DFT results

ordered W0.5Mo0.5N in Pmn2_1, No. 31, O_N defect (next to 5 Mo and 1 W), 12.5% O-doped
functional: GGA-PBEsol
a: 2.829 Å
b lattice parameter: 11.50 Å
cell parameter along the c axis: 4.912 Å
mean dopant–neighbour distance over the 6 closest atoms: 2.234 Å
relative change in volume per atom: 0.655 %

PbHgPt10Si2 in Pmmm, No. 47, neutral Pb_Pt defect (site 3 of 4), 28-atom supercell, elemental reference states
functional: SevenNet-l3i5 (machine-learned potential)
ΔEf: 0.8 eV

ZrHf2Se6 in C2/m, No. 12, nanosheet, 2-layer slab
functional: DFT-LDA
ionization energy: 5.7 eV

MgO in Fm-3m, neutral H interstitial, 54-atom cell, Mg-rich
functional: GGA-PBEsol
ΔEf: 3.7 eV

1T-HfSe2 in P-3m1, Sb substituting for Se, 1 in 18
functional: PBE+D3(BJ)
calculated occupied-unoccupied gap: 0.000 eV

MoZrSi in Fmmm, No. 69, (110) facet, film thickness 6.6 Å
functional: PET-OMat-S (machine-learned potential)
γ_surf: 2.1 J/m^2

In4TeSe2S in P3m1, No. 156
functional: PBE+D3(BJ)
C13: 13.86 GPa
C33: 39.39 GPa
C44: 8.54 GPa

Mo2W in Cmmm, No. 65, (010) facet, film thickness 13.2 Å
functional: DFT-LDA
γ_surf: 3.4 J/m^2

ordered InSe0.5S0.5 in R3m, No. 160
functional: PBE+D3(BJ)
a: 3.946 Å
cell parameter along the c axis: 24.41 Å
crystallographic density Dx: 5.155 g/cc
⟨dNN⟩: 2.592 Å
mean layer spacing: 8.137 Å

MoTi2HfN4 in P3m1, No. 156
functional: GGA-PBE
density of states N(E) averaged over approximately EF ± 0.4 eV: 0.529 states/eV per atom

Bi2TiZr2Mg in Immm, No. 71, (100) facet, film thickness 6.3 Å
functional: GGA-PBEsol
density of states N(E) averaged over approximately EF ± 0.2 eV: 0.997 states/eV per atom

In7PAs6 in R3, No. 146, Pb_In defect (site 1 of 3), 1 of 14 replaced
functional: GGA-PBEsol
ΔE_sub: 1.2 eV

SnCaRb2Cl5Br in Amm2, No. 38
functional: DFT-LDA
remark: doubtful: the cell and its end members may not have kept one structure
E_mix (ref. Rb2Ca2Cl5Br and Rb2Sn2Cl5Br, both Cmmm): 13.88 meV atom⁻¹

cubic gallium(III) nitride, (110) facet, film thickness 9.5 Å
functional: GGA-PBE
remark: doubtful: it includes the strain energy of another functional's geometry
γ_surf: 2.0 J/m^2

rock-salt RbH in Fm-3m, (110) surface, 6.3 Å film
functional: GGA-PBEsol
calculated band gap Eg: 1.9 eV
lab value: bulk RbH (Fm-3m): band gap = 4.91 eV (powder, optical transmission)

WN in P-3m1, neutral N vacancy, 36-atom cell
functional: GGA-PBEsol
mean outward displacement of first-shell atoms from the defect site: -0.011 Å
maximum displacement of a host atom from its unrelaxed position: 0.026 Å